Simulation summary

Al$_4$N$_3$P [I-42m, No. 121] | DFT (r2SCAN) | mean atomic volume: 12.4 Å3/atom
Pd$_2$PtSn [P4/mmm, No. 123] | DFT (PBEsol) | mean atomic volume: 15.8 Å3/atom
GaAuBi$_2$ [R3m, No. 160] | r²SCAN-L | mean atomic volume: 32.8 Å3/atom
Zr$_6$CoIn$_2$ [P-62m, No. 189] | DFT (PBEsol) | mean atomic volume: 20.8 Å3/atom
Zn2SSe [C2] | DFT (PBEsol) | mean atomic volume: 20.7 Å3/atom
LaTaC$_2$ [R-3m, No. 166] | DFT (r2SCAN) | mean atomic volume: 14.6 Å3/atom
vacancy-ordered double perovskite Cs$_2$HfBr$_6$ [Fm-3m, No. 225], initially in the Fm-3m phase | r²SCAN+D3(BJ) | mean atomic volume: 35.2 Å3/atom
Y$_2$IrSi [Amm2, No. 38] | DFT (LDA) | mean atomic volume: 20.7 Å3/atom
La$_4$CuIn$_3$ [Pmm2, No. 25], +1% axial strain in the [010] direction | DFT (PBEsol) | mean atomic volume: 29.6 Å3/atom
LiH [R3m, No. 160] | TPSS | mean atomic volume: 8.0 Å3/atom [experiment: LiH (Fm-3m): volume = 8.45 Å³/atom (diffraction)]
MgHgGe2P4 [I-4] | PET-MAD-S 1.6+D3(BJ) (machine-learned potential) | mean atomic volume: 21.9 Å3/atom
Ga$_5$P$_4$Sb [R3m, No. 160] | DFT (PBEsol) | mean atomic volume: 21.7 Å3/atom